Al<sub>3</sub>AsSb<sub>2</sub> (P3m1) by PBE0@PBE -> theoretical band gap 1.73 eV
Co<sub>3</sub>Ni<sub>2</sub>Pt<sub>3</sub> (Pmm2) by EAM (force field) -> min. optical phonon freq. at Γ (imag. as negative) 41.95 cm^-1
CoO<sub>2</sub>Zn (P3m1), -3% (0001) biaxial strain by LDA (remark: not the ground state) -> cell volume per atom 10.7 Å³/atom
V4S7Se (R3m) by PET-OMat-S (machine-learned potential) -> incompressibility 46 GPa
zirconium(IV) selenide (Pca2<sub>1</sub>) by MACE-MPA-0 (machine-learned potential) (remark: doubtful: it includes the strain energy of another functional's geometry) -> relative total energy (P21/c phase taken as zero) 37.75 meV per atom
SSe<sub>2</sub>Zn<sub>3</sub> (I-4m2) by PBE -> incompressibility 61 GPa
omeiite (As<sub>2</sub>Os) by HSE06@PBE -> theoretical band gap 1.21 eV; vs measured: optical gap = 0.9 eV (298 K, approximate, diffuse reflectance)
B2 cobalt monoaluminide (Pm-3m), uniaxial strain ∥ [111]: +4.5%, transverse dimensions constant by SevenNet-0 (machine-learned potential) -> min. optical phonon freq. at Γ (imag. as negative) 190.0 cm^-1
HfPtSe<sub>4</sub> (P2/m) by HSE06 -> theoretical band gap 0.54 eV
Pt<sub>2</sub>Se<sub>8</sub>SnTa (P2/m) by LDA (remark: doubtful: it includes the strain energy of another functional's geometry) -> enthalpy of formation -0.39 eV/atom
O<sub>2</sub>SnZn (P4mm), at 2 GPa by HSE03+SOC -> theoretical band gap 1.63 eV
MoSe<sub>4</sub>W (P-3m1), (0001)-plane biaxial strain: +4.5%, cell clamped out of plane by PBE0@PBE -> theoretical band gap 1.60 eV; vs measured: Mo0.5W0.5Se2 (monolayer, P63/mmc): optical gap = 1.63 eV (monolayer, 12 K, photoluminescence)
W2Se3S, sheet, +2% biaxial strain in its plane by r2SCAN -> electron affinity χ 4.06 eV
KSbS2 (C2/c), +2.25% shear strain between [001] and [010] by PBEsol -> m<sub>h</sub>* (harmonic average over directions) 0.816 m_e, energy relative to the unstrained structure 0.291 meV per atom, shear stress σ<sub>s</sub> 0.144 GPa
AlAsGa<sub>2</sub>P<sub>2</sub> (I-4m2) by PBE -> cell volume per atom 21.9 Å³/atom
carborundum (P3m1) by non-SCC DFTB (tight binding) -> cell volume per atom 10.5 Å³/atom; vs measured: SiC (R3m): volume = 10.33 Å³/atom (diffraction)